Q: What does Boltzmann equation in the hybrid HSE06 give for Ni2V4O9 (#9) (temperature: 300) (remark: without scattering by spins)?
A: The average lattice thermal conductivity at room temperature from the Boltzmann transport equation (HSE06) is 8.53 W m-1 K-1, the LTC in the most thermally resistive direction at room temperature from the phonon Boltzmann equation at the HSE06 level is 7.20 W m-1 K-1 and the ratio of maximum to minimum directional lattice thermal conductivity at room temperature from the Boltzmann transport equation with HSE06 is 1.34.

Task: estimate the Boltzmann equation in the hybrid HSE06 result for SrGeTeO6 (#149) (temperature: 300).
Answer: average lattice thermal conductivity at room temperature from the Boltzmann transport equation (HSE06) 10.12 W m-1 K-1, LTC in the most thermally resistive direction at room temperature from the phonon Boltzmann equation at the HSE06 level 5.47 W m-1 K-1, ratio of maximum to minimum directional lattice thermal conductivity at room temperature from the Boltzmann transport equation with HSE06 2.28, avg. phonon linewidth/frequency (300 K, BTE, HSE06) 1.04 % and wave-like tunneling fraction of κ_L at room temperature from the Boltzmann transport equation with HSE06 1.98 %

Task: estimate the Boltzmann equation in the hybrid HSE06 result for Mg3TeO6 (#148) (temperature: 300).
Answer: average lattice thermal conductivity at room temperature from the Boltzmann transport equation (HSE06) 7.55 W m-1 K-1, LTC in the most thermally resistive direction at room temperature from the phonon Boltzmann equation at the HSE06 level 7.54 W m-1 K-1, ratio of maximum to minimum directional lattice thermal conductivity at room temperature from the Boltzmann transport equation with HSE06 1.00, avg. phonon linewidth/frequency (300 K, BTE, HSE06) 1.79 % and wave-like tunneling fraction of κ_L at room temperature from the Boltzmann transport equation with HSE06 8.22 %

Task: estimate the Boltzmann equation in the hybrid HSE06 result for orthorhombic MgGeN2 (#33) (temperature: 300).
Answer: average lattice thermal conductivity at room temperature from the Boltzmann transport equation (HSE06) 66.93 W m-1 K-1, LTC in the most thermally resistive direction at room temperature from the phonon Boltzmann equation at the HSE06 level 64.09 W m-1 K-1, ratio of maximum to minimum directional lattice thermal conductivity at room temperature from the Boltzmann transport equation with HSE06 1.08, avg. phonon linewidth/frequency (300 K, BTE, HSE06) 0.40 % and wave-like tunneling fraction of κ_L at room temperature from the Boltzmann transport equation with HSE06 0.00 %

Task: estimate the Boltzmann equation in the hybrid HSE06 result for BiAlO3 (#54) (temperature: 300).
Answer: average lattice thermal conductivity at room temperature from the Boltzmann transport equation (HSE06) 4.37 W m-1 K-1, LTC in the most thermally resistive direction at room temperature from the phonon Boltzmann equation at the HSE06 level 2.66 W m-1 K-1, ratio of maximum to minimum directional lattice thermal conductivity at room temperature from the Boltzmann transport equation with HSE06 2.29, avg. phonon linewidth/frequency (300 K, BTE, HSE06) 2.11 % and wave-like tunneling fraction of κ_L at room temperature from the Boltzmann transport equation with HSE06 11.05 %

Task: estimate the Boltzmann equation in the hybrid HSE06 result for Bi2NiMnO6 (#15) (temperature: 300) (remark: without scattering by spins).
Answer: average lattice thermal conductivity at room temperature from the Boltzmann transport equation (HSE06) 2.34 W m-1 K-1, LTC in the most thermally resistive direction at room temperature from the phonon Boltzmann equation at the HSE06 level 2.28 W m-1 K-1 and ratio of maximum to minimum directional lattice thermal conductivity at room temperature from the Boltzmann transport equation with HSE06 1.04

Task: estimate the Boltzmann equation in the hybrid HSE06 result for Zn2NiSeO6 (#146) (temperature: 300, grain: 20) (remark: without scattering by spins).
Answer: average lattice thermal conductivity at room temperature from the Boltzmann transport equation (HSE06) 5.26 W m-1 K-1, LTC in the most thermally resistive direction at room temperature from the phonon Boltzmann equation at the HSE06 level 4.44 W m-1 K-1, ratio of maximum to minimum directional lattice thermal conductivity at room temperature from the Boltzmann transport equation with HSE06 1.27 and HSE06 mean lattice thermal conductivity κ_lat at room temperature including boundary scattering in 20 nm grains 2.34 W m-1 K-1

Q: What does Boltzmann equation in the hybrid HSE06 give for MgBe2Te3 (#36) (temperature: 300)?
A: The average lattice thermal conductivity at room temperature from the Boltzmann transport equation (HSE06) is 17.48 W m-1 K-1, the κ_L along the lowest-κ_L direction (HSE06, 300 K) is 15.93 W m-1 K-1, the maximum-to-minimum directional phonon thermal conductivity ratio at room temperature from HSE06 is 1.19, the mean relative phonon linewidth at room temperature (HSE06) is 0.4 % and the wave-like tunneling fraction of κ_L at room temperature from the Boltzmann transport equation with HSE06 is 0.44 %.

Task: estimate the Boltzmann equation in the hybrid HSE06 result for Cu2VO3(AsO4) (#9) (temperature: 300) (remark: without scattering by spins).
Answer: average lattice thermal conductivity at room temperature from the Boltzmann transport equation (HSE06) 1.89 W m-1 K-1, LTC in the most thermally resistive direction at room temperature from the phonon Boltzmann equation at the HSE06 level 1.17 W m-1 K-1 and ratio of maximum to minimum directional lattice thermal conductivity at room temperature from the Boltzmann transport equation with HSE06 2.15

Task: estimate the Boltzmann equation in the hybrid HSE06 result for CaGa2Te4 (#66) (temperature: 300).
Answer: average lattice thermal conductivity at room temperature from the Boltzmann transport equation (HSE06) 1.11 W m-1 K-1, LTC in the most thermally resistive direction at room temperature from the phonon Boltzmann equation at the HSE06 level 0.74 W m-1 K-1, ratio of maximum to minimum directional lattice thermal conductivity at room temperature from the Boltzmann transport equation with HSE06 2.38, avg. phonon linewidth/frequency (300 K, BTE, HSE06) 3.15 % and wave-like tunneling fraction of κ_L at room temperature from the Boltzmann transport equation with HSE06 9.70 %

Q: What does Boltzmann equation in the hybrid HSE06+D3 give for ZnAlSbSe (#160) (temperature: 300)?
A: The average lattice thermal conductivity at room temperature from the Boltzmann transport equation (HSE06) is 13.16 W m-1 K-1, the LTC in the most thermally resistive direction at room temperature from the phonon Boltzmann equation at the HSE06 level is 12.84 W m-1 K-1, the ratio of maximum to minimum directional lattice thermal conductivity at room temperature from the Boltzmann transport equation with HSE06 is 1.07, the avg. phonon linewidth/frequency (300 K, BTE, HSE06) is 0.91 % and the wave-like tunneling fraction of κ_L at room temperature from the Boltzmann transport equation with HSE06 is 0.50 %.

Task: estimate the Boltzmann equation in the hybrid HSE06+D3 result for tetradymite-type Sb2Te2Se (R-3m) (temperature: 300).
Answer: average lattice thermal conductivity at room temperature from the Boltzmann transport equation (HSE06) 2.36 W m-1 K-1, LTC in the most thermally resistive direction at room temperature from the phonon Boltzmann equation at the HSE06 level 0.70 W m-1 K-1, ratio of maximum to minimum directional lattice thermal conductivity at room temperature from the Boltzmann transport equation with HSE06 4.55, avg. phonon linewidth/frequency (300 K, BTE, HSE06) 2.50 % and wave-like tunneling fraction of κ_L at room temperature from the Boltzmann transport equation with HSE06 6.00 %

Q: What does Boltzmann equation in the hybrid HSE06 give for HgCdTe2 (#160) (temperature: 300)?
A: The average lattice thermal conductivity at room temperature from the Boltzmann transport equation (HSE06) is 1.88 W m-1 K-1, the LTC in the most thermally resistive direction at room temperature from the phonon Boltzmann equation at the HSE06 level is 1.71 W m-1 K-1, the ratio of maximum to minimum directional lattice thermal conductivity at room temperature from the Boltzmann transport equation with HSE06 is 1.14, the avg. phonon linewidth/frequency (300 K, BTE, HSE06) is 4.50 % and the wave-like tunneling fraction of κ_L at room temperature from the Boltzmann transport equation with HSE06 is 4.00 %.

Q: What does Boltzmann equation in the hybrid HSE06+D3 give for orthorhombic PdS2 (#61) (temperature: 300)?
A: The average lattice thermal conductivity at room temperature from the Boltzmann transport equation (HSE06) is 33.28 W m-1 K-1, the LTC in the most thermally resistive direction at room temperature from the phonon Boltzmann equation at the HSE06 level is 5.208 W m-1 K-1, the ratio of maximum to minimum directional lattice thermal conductivity at room temperature from the Boltzmann transport equation with HSE06 is 9.92, the avg. phonon linewidth/frequency (300 K, BTE, HSE06) is 0.45 % and the wave-like tunneling fraction of κ_L at room temperature from the Boltzmann transport equation with HSE06 is 0.19 %.

Task: estimate the Boltzmann equation in the hybrid HSE06 result for double perovskite Ca2ScSbO6 (temperature: 300).
Answer: average lattice thermal conductivity at room temperature from the Boltzmann transport equation (HSE06) 6.70 W m-1 K-1, LTC in the most thermally resistive direction at room temperature from the phonon Boltzmann equation at the HSE06 level 6.48 W m-1 K-1, ratio of maximum to minimum directional lattice thermal conductivity at room temperature from the Boltzmann transport equation with HSE06 1.09, avg. phonon linewidth/frequency (300 K, BTE, HSE06) 1.89 % and wave-like tunneling fraction of κ_L at room temperature from the Boltzmann transport equation with HSE06 8.08 %

Q: What does Boltzmann equation in the hybrid HSE06 give for Cd3InAlO6 (#160) (temperature: 300)?
A: The average lattice thermal conductivity at room temperature from the Boltzmann transport equation (HSE06) is 7.57 W m-1 K-1, the LTC in the most thermally resistive direction at room temperature from the phonon Boltzmann equation at the HSE06 level is 3.34 W m-1 K-1, the ratio of maximum to minimum directional lattice thermal conductivity at room temperature from the Boltzmann transport equation with HSE06 is 2.90, the avg. phonon linewidth/frequency (300 K, BTE, HSE06) is 2.30 % and the wave-like tunneling fraction of κ_L at room temperature from the Boltzmann transport equation with HSE06 is 3.25 %.

In experiments on ZnGa2O4 (Fd-3m), the thermal conductivity is 22.1 W/(m K) (single crystal, 295 K, laser flash diffusivity).
Q: What does Boltzmann equation in the hybrid HSE06 give for spinel ZnGa2O4 (#227) (temperature: 300)?
A: The average lattice thermal conductivity at room temperature from the Boltzmann transport equation (HSE06) is 23.32 W m-1 K-1, the LTC in the most thermally resistive direction at room temperature from the phonon Boltzmann equation at the HSE06 level is 23.32 W m-1 K-1, the ratio of maximum to minimum directional lattice thermal conductivity at room temperature from the Boltzmann transport equation with HSE06 is 1.00, the avg. phonon linewidth/frequency (300 K, BTE, HSE06) is 1.59 % and the wave-like tunneling fraction of κ_L at room temperature from the Boltzmann transport equation with HSE06 is 3.15 %.

Task: estimate the Boltzmann equation in the hybrid HSE06 result for Zn3Al2SeS5 (P1) (temperature: 300).
Answer: average lattice thermal conductivity at room temperature from the Boltzmann transport equation (HSE06) 9.73 W m-1 K-1, κ_L along the lowest-κ_L direction (HSE06, 300 K) 9.30 W m-1 K-1, ratio of maximum to minimum directional lattice thermal conductivity at room temperature from the Boltzmann transport equation with HSE06 1.10, avg. phonon linewidth/frequency (300 K, BTE, HSE06) 1.36 % and wave-like tunneling fraction of κ_L at room temperature from the Boltzmann transport equation with HSE06 1.22 %

Q: What does Boltzmann equation in the hybrid HSE06 give for In2MoO6 (#136) (temperature: 300)?
A: The average lattice thermal conductivity at room temperature from the Boltzmann transport equation (HSE06) is 5.85 W m-1 K-1, the LTC in the most thermally resistive direction at room temperature from the phonon Boltzmann equation at the HSE06 level is 5.57 W m-1 K-1, the ratio of maximum to minimum directional lattice thermal conductivity at room temperature from the Boltzmann transport equation with HSE06 is 1.08, the avg. phonon linewidth/frequency (300 K, BTE, HSE06) is 4.59 % and the wave-like tunneling fraction of κ_L at room temperature from the Boltzmann transport equation with HSE06 is 11.80 %.

Q: What does Boltzmann equation in the hybrid HSE06 give for TmSc(BO3)2 (#148) (temperature: 300)?
A: The average lattice thermal conductivity at room temperature from the Boltzmann transport equation (HSE06) is 9.12 W m-1 K-1, the LTC in the most thermally resistive direction at room temperature from the phonon Boltzmann equation at the HSE06 level is 8.02 W m-1 K-1, the ratio of maximum to minimum directional lattice thermal conductivity at room temperature from the Boltzmann transport equation with HSE06 is 1.21, the avg. phonon linewidth/frequency (300 K, BTE, HSE06) is 1.57 % and the wave-like tunneling fraction of κ_L at room temperature from the Boltzmann transport equation with HSE06 is 3.31 %.

Experiment gives CdGeAs2 (I-42d) a thermal conductivity of 4.8 W/(m K) (chalcopyrite, 300 K).
Task: estimate the Boltzmann equation in the hybrid HSE06 result for chalcopyrite CdGeAs2 (I-42d) (temperature: 300) (remark: k-mesh untested).
Answer: average lattice thermal conductivity at room temperature from the Boltzmann transport equation (HSE06) 7.92 W m-1 K-1, LTC in the most thermally resistive direction at room temperature from the phonon Boltzmann equation at the HSE06 level 7.88 W m-1 K-1 and ratio of maximum to minimum directional lattice thermal conductivity at room temperature from the Boltzmann transport equation with HSE06 1.02

Q: What does Boltzmann equation in the hybrid HSE06 give for CaGa4O7 (#15) (temperature: 300)?
A: The average lattice thermal conductivity at room temperature from the Boltzmann transport equation (HSE06) is 8.45 W m-1 K-1, the LTC in the most thermally resistive direction at room temperature from the phonon Boltzmann equation at the HSE06 level is 7.14 W m-1 K-1, the ratio of maximum to minimum directional lattice thermal conductivity at room temperature from the Boltzmann transport equation with HSE06 is 1.55, the avg. phonon linewidth/frequency (300 K, BTE, HSE06) is 1.20 % and the wave-like tunneling fraction of κ_L at room temperature from the Boltzmann transport equation with HSE06 is 5.39 %.

Task: estimate the Boltzmann equation in the hybrid HSE06 result for Y2FeCrO6 (#14) (temperature: 300) (remark: without scattering by spins).
Answer: average lattice thermal conductivity at room temperature from the Boltzmann transport equation (HSE06) 6.32 W m-1 K-1, LTC in the most thermally resistive direction at room temperature from the phonon Boltzmann equation at the HSE06 level 6.15 W m-1 K-1 and ratio of maximum to minimum directional lattice thermal conductivity at room temperature from the Boltzmann transport equation with HSE06 1.07

Task: estimate the Boltzmann equation in the hybrid HSE06 result for monazite-type BiPO4 (#14) (temperature: 300).
Answer: average lattice thermal conductivity at room temperature from the Boltzmann transport equation (HSE06) 1.20 W m-1 K-1, LTC in the most thermally resistive direction at room temperature from the phonon Boltzmann equation at the HSE06 level 1.00 W m-1 K-1, ratio of maximum to minimum directional lattice thermal conductivity at room temperature from the Boltzmann transport equation with HSE06 1.48, avg. phonon linewidth/frequency (300 K, BTE, HSE06) 5.50 % and wave-like tunneling fraction of κ_L at room temperature from the Boltzmann transport equation with HSE06 37.45 %

Task: estimate the Boltzmann equation in the hybrid HSE06 result for BeAl2SiN4 (#7) (temperature: 300, grain: 20).
Answer: average lattice thermal conductivity at room temperature from the Boltzmann transport equation (HSE06) 119.76 W m-1 K-1, LTC in the most thermally resistive direction at room temperature from the phonon Boltzmann equation at the HSE06 level 106.15 W m-1 K-1, ratio of maximum to minimum directional lattice thermal conductivity at room temperature from the Boltzmann transport equation with HSE06 1.21, avg. phonon linewidth/frequency (300 K, BTE, HSE06) 0.21 %, wave-like tunneling fraction of κ_L at room temperature from the Boltzmann transport equation with HSE06 0.16 % and HSE06 mean lattice thermal conductivity κ_lat at room temperature including boundary scattering in 20 nm grains 16.6 W m-1 K-1

Task: estimate the Boltzmann equation in the hybrid HSE06 result for Sc3GeN2 (#194) (temperature: 300) (remark: without scattering by electrons; metallic, and in good metals electrons carry most of the heat; the lattice part leaves out scattering by electrons, so may be too high).
Answer: average lattice thermal conductivity at room temperature from the Boltzmann transport equation (HSE06) 9.04 W m-1 K-1, LTC in the most thermally resistive direction at room temperature from the phonon Boltzmann equation at the HSE06 level 7.40 W m-1 K-1 and ratio of maximum to minimum directional lattice thermal conductivity at room temperature from the Boltzmann transport equation with HSE06 1.33

Q: What does Boltzmann equation in the hybrid HSE06 give for Pd6Ag2S (#225) (temperature: 300) (remark: without scattering by electrons; metallic, and in good metals electrons carry most of the heat; the lattice part leaves out scattering by electrons, so may be too high)?
A: The average lattice thermal conductivity at room temperature from the Boltzmann transport equation (HSE06) is 2.05 W m-1 K-1, the LTC in the most thermally resistive direction at room temperature from the phonon Boltzmann equation at the HSE06 level is 2.05 W m-1 K-1 and the ratio of maximum to minimum directional lattice thermal conductivity at room temperature from the Boltzmann transport equation with HSE06 is 1.00.

Task: estimate the Boltzmann equation in the hybrid HSE06 result for CdBe4Te5 (I-4m2) (temperature: 300).
Answer: average lattice thermal conductivity at room temperature from the Boltzmann transport equation (HSE06) 12.27 W m-1 K-1, LTC in the most thermally resistive direction at room temperature from the phonon Boltzmann equation at the HSE06 level 6.00 W m-1 K-1, ratio of maximum to minimum directional lattice thermal conductivity at room temperature from the Boltzmann transport equation with HSE06 2.57, avg. phonon linewidth/frequency (300 K, BTE, HSE06) 0.60 % and wave-like tunneling fraction of κ_L at room temperature from the Boltzmann transport equation with HSE06 0.68 %

Q: What does Boltzmann equation in the hybrid HSE06+D3 give for Sc2GeTe4 (#166) (temperature: 300) (remark: relaxed again to a volume 10% smaller than its try's)?
A: The average lattice thermal conductivity at room temperature from the Boltzmann transport equation (HSE06) is 3.26 W m-1 K-1, the κ_L along the lowest-κ_L direction (HSE06, 300 K) is 1.69 W m-1 K-1, the ratio of maximum to minimum directional lattice thermal conductivity at room temperature from the Boltzmann transport equation with HSE06 is 2.39, the avg. phonon linewidth/frequency (300 K, BTE, HSE06) is 1.64 % and the wave-like tunneling fraction of κ_L at room temperature from the Boltzmann transport equation with HSE06 is 4.37 %.

Task: estimate the Boltzmann equation in the hybrid HSE06 result for Ag2BeSiTe4 (#82) (temperature: 300).
Answer: average lattice thermal conductivity at room temperature from the Boltzmann transport equation (HSE06) 1.87 W m-1 K-1, LTC in the most thermally resistive direction at room temperature from the phonon Boltzmann equation at the HSE06 level 1.69 W m-1 K-1, ratio of maximum to minimum directional lattice thermal conductivity at room temperature from the Boltzmann transport equation with HSE06 1.16 and avg. phonon linewidth/frequency (300 K, BTE, HSE06) 2.55 %

Q: What does Boltzmann equation in the hybrid HSE06 give for MgSc2Te4 (#12) (temperature: 300)?
A: The average lattice thermal conductivity at room temperature from the Boltzmann transport equation (HSE06) is 2.83 W m-1 K-1, the LTC in the most thermally resistive direction at room temperature from the phonon Boltzmann equation at the HSE06 level is 2.05 W m-1 K-1, the ratio of maximum to minimum directional lattice thermal conductivity at room temperature from the Boltzmann transport equation with HSE06 is 1.80, the mean relative phonon linewidth at room temperature (HSE06) is 2.5 % and the wave-like tunneling fraction of κ_L at room temperature from the Boltzmann transport equation with HSE06 is 4.40 %.

In the lab, Al2O3 (R-3c) shows a thermal conductivity of 40 W/(m K) (corundum).
Q: What does Boltzmann equation in the hybrid HSE06 give for alpha-Al2O3 (temperature: 300)?
A: The average lattice thermal conductivity at room temperature from the Boltzmann transport equation (HSE06) is 35.68 W m-1 K-1, the LTC in the most thermally resistive direction at room temperature from the phonon Boltzmann equation at the HSE06 level is 34.49 W m-1 K-1, the ratio of maximum to minimum directional lattice thermal conductivity at room temperature from the Boltzmann transport equation with HSE06 is 1.10, the avg. phonon linewidth/frequency (300 K, BTE, HSE06) is 0.74 % and the wave-like tunneling fraction of κ_L at room temperature from the Boltzmann transport equation with HSE06 is 1.74 %.